Simulation summary

## Sr2NiWO6 (I4/m)
HSE06 hybrid DFT results
computed band gap: 4.06 eV
observed: band gap 3.17 eV (powder, diffuse reflectance)

## AgFeV2O7 (P-1)
r²SCAN+U results
formation enthalpy: -1.93 eV atom⁻¹

## orthorhombic Au1 K1 Te1 (Pmma, #51)
r2SCAN meta-GGA results
D_calc: 5.90 g/cm3
ΔE vs. competing phases: -50 meV/atom

## tetragonal Ge1 Hf1 S1 (P4/nmm, #129)
r2SCAN meta-GGA results
D_calc: 9.02 g/cm3
ΔE vs. competing phases: -46 meV/atom
cohesive energy of the solid: 5.58 eV atom⁻¹
D(E_F): 0.13 per eV per atom
observed: density 9.09 g/cm³ (tetragonal, X-ray density)

## Rb2ZrI6 (Fm-3m)
DFT (PBE) results
D_calc: 4.09 g/cm3
ΔE vs. competing phases: -24 meV/atom
cohesive energy of the solid: 2.96 eV atom⁻¹

## triclinic Mn1 O5 Ta3 (P-1, #2)
r²SCAN+U results
formation enthalpy: -2.43 eV atom⁻¹

## trigonal B1 Be2 C1 (P-3m1, #164), no spin
DFT (PBE) results
computed band gap: 0.00 eV

## cubic Cs2 F6 Hg1 Mg1 (Fm-3m, #225)
HSEsol results
mean atomic volume: 16.2 Å3/atom